r2SCAN predicts that ThFeP2 in P4/nmm has a volume of 18 Å³/atom. r2SCAN predicts that Na2BeB2O5 in C2/c has a volume of 10 Å³/atom. Experiment gives it a volume of 10.51 Å³/atom (293 K, diffraction). r2SCAN+U predicts that Ba4MnO5 in P-1 has a volume of 19 Å³/atom. r2SCAN gives Mn3SiC in R-3m a volume of 12 Å³/atom. r2SCAN predicts that PmMg2Zn4 in I4/mmm has a volume of 19 Å³/atom. r2SCAN gives K2Be2Ir2O9 in P-3m1 a volume of 12 Å³/atom. r2SCAN predicts that MnPtO4 in I41md has a volume of 10 Å³/atom. HSE06 predicts that Cs2SrGe4 in R3 has a volume of 34 Å³/atom. HSE06 predicts that BaAu2SnS4 in I222 has a volume of 27 Å³/atom. r2SCAN+rVV10 predicts that Pt2SeBr2 in Immm has a volume of 25 Å³/atom. r2SCAN gives K3TaSe4 in I-43m a volume of 33 Å³/atom. r2SCAN predicts that YMoF6 in Fm-3m has a volume of 19 Å³/atom.